tetragonal BaZrO3 (#140), hafnium at the zirconium position, 1 in 8 by DFT-HSE06 => calculated largest gap near E_F 4.746 eV, calculated HOMO-LUMO energy gap ΔE_HL 4.746 eV; vs observed: undoped BaZrO3 (perovskite, Pm-3m): band gap = 5.0 eV (powder, optical spectroscopy)
monoclinic BaRuO4 (#14) by DFT-PBEsol (remark: doubtful) => calculated largest gap near E_F 1.755 eV